Simulation summary

hexagonal LaCu$_{2}$ [#191]
functional: PBEsol
remark: without LO-TO splitting
highest-frequency Γ mode without LO–TO splitting: 191 1/cm

trigonal Mo$_{2}$TaC$_{2}$N [#164]
functional: r2SCAN
remark: without LO-TO splitting
highest-frequency Γ mode without LO–TO splitting: 681 1/cm

PdTe2 [P-3m1], -2.4% biaxial strain in the (0001) plane
functional: PBEsol
remark: without LO-TO splitting
highest-frequency Γ mode without LO–TO splitting: 190 1/cm

Ti3VCN3 [P4mm]
functional: PBEsol
remark: without LO-TO splitting
highest-frequency Γ mode without LO–TO splitting: 657 1/cm

rock salt NbC
functional: PBEsol
remark: without LO-TO splitting
highest-frequency Γ mode without LO–TO splitting: 542 1/cm
experiment: zone-centre TO phonon 17 THz (zone-centre optical mode, TO and LO not distinguished)

rhombohedral AlBNAs [#160]
functional: SCAN
remark: without LO-TO splitting
highest-frequency Γ mode without LO–TO splitting: 848 1/cm

hcp Re
functional: PBEsol
remark: without LO-TO splitting
highest-frequency Γ mode without LO–TO splitting: 115 1/cm

cubic VCoSi [#216]
functional: PET-OMat-S (machine-learned potential)
remark: without LO-TO splitting
highest-frequency Γ mode without LO–TO splitting: 356 1/cm

rock salt LiF, at 20 GPa
functional: PBE
remark: without LO-TO splitting
highest-frequency Γ mode without LO–TO splitting: 440 1/cm
experiment: LiF (Fm-3m) at ambient pressure: highest zone-centre phonon 305.2 cm⁻¹

fluorite-type SrCl2 [Fm-3m], +0.5% biaxial strain in the (110) plane
functional: PBEsol
remark: without LO-TO splitting
highest-frequency Γ mode without LO–TO splitting: 180 1/cm

AlB2-type TaB$_{2}$, -2% isotropic strain within the (11$\bar{2}$0) plane
functional: r2SCAN
remark: without LO-TO splitting
highest-frequency Γ mode without LO–TO splitting: 868 1/cm

trigonal Al$_{3}$NP$_{2}$ [#156], +1.6% isotropic strain within the (11$\bar{2}$0) plane
functional: PBEsol
remark: without LO-TO splitting
highest-frequency Γ mode without LO–TO splitting: 646 1/cm

Ru2RhPt [P4mm]
functional: r2SCAN
remark: without LO-TO splitting
highest-frequency Γ mode without LO–TO splitting: 221 1/cm

rhombohedral Al$_{2}$PAs [#160]
functional: LDA
remark: without LO-TO splitting
highest-frequency Γ mode without LO–TO splitting: 449 1/cm

AlB2-type MoB$_{2}$, at 10 GPa
functional: PET-OMAD-S (machine-learned potential)
remark: without LO-TO splitting
highest-frequency Γ mode without LO–TO splitting: 895 1/cm

B2PSb [R3m], +3% biaxial strain in the (0001) plane
functional: MACE-MPA-0+D3(BJ) (machine-learned potential)
remark: without LO-TO splitting
highest-frequency Γ mode without LO–TO splitting: 565 1/cm